Computed values

Co7 Cu1 Ta4 (#12), (100) in-plane biaxial strain of -1% by AM05 → calculated E$_{gap}$ 0.0 eV
Ca1 O6 Sr1 Ti2 (#99) by PW91 → conduction-band effective mass 0.61 m₀
ordered NbAs$_{0.25}$P$_{0.75}$ (#5), under biaxial strain of +2.25% in the (010) plane, other dimensions fixed by PET-MAD-S 1.6 (machine-learned potential) → ΔE vs. the undeformed cell 20.62 meV/atom, mean in-plane stress σ$_∥$ (positive = tensile) 8.656 GPa
Co1 Mn1 O6 Sr2 (#123), uniaxial strain ε = -3% along [110] by DFT-LDA → calculated E$_{gap}$ 0.0 eV
Au5 Cu3 Sn8 (#12), (001) in-plane biaxial strain of +1.5% by r²SCAN → calculated E$_{gap}$ 0.0 eV
Mo2Se3Te (P3m1) by rev-vdW-DF2 → mean atomic volume 22 A^3/atom
Au1 Ti1 (#221), using the TiPd cell parameters by r²SCAN → density of states N(E) averaged over approximately E$_F$ ± 0.2 eV 0.726 states/eV per atom, ⟨v$_F$⟩ 3.699 10⁵ m/s, degree of spin polarisation around E$_F$ 14.27 %, largest single-site spin moment (m$_{max}$) 0.783 Bohr magnetons; vs experiment: unstrained Au1 Ti1 (orthorhombic Pmma): ordered moment 0.15 μB (for Ti, neutron diffraction)
C1 Cd2 K4 S2 (#123), at 2 GPa by GGA-PBEsol → calculated E$_{gap}$ 0.0 eV
As4 Mg4 Rb1 Y1 (#10) by GGA-PBEsol → crystallographic density D$_x$ 3.926 g/cm^3, mean nearest-neighbour distance 2.714 Å, a 7.218 Å, unit-cell edge length b 4.361 Å, c 7.678 Å, lattice angle β of the conventional cell 90.76 °
O6 Sr2 Ti1 Zr1 (#38), at 4 GPa by GGA-PBEsol → mean atomic volume 13 A^3/atom
Mn3 Ni3 Sn2 (#38) by SevenNet-l3i5 (machine-learned potential) → lowest zone-center optical phonon frequency (negative if imaginary) 84.93 cm⁻¹
cadmium metastannate (#12) by TPSS (remark: doubtful) → harmonic average of the effective mass of holes over crystal directions 1.364 m₀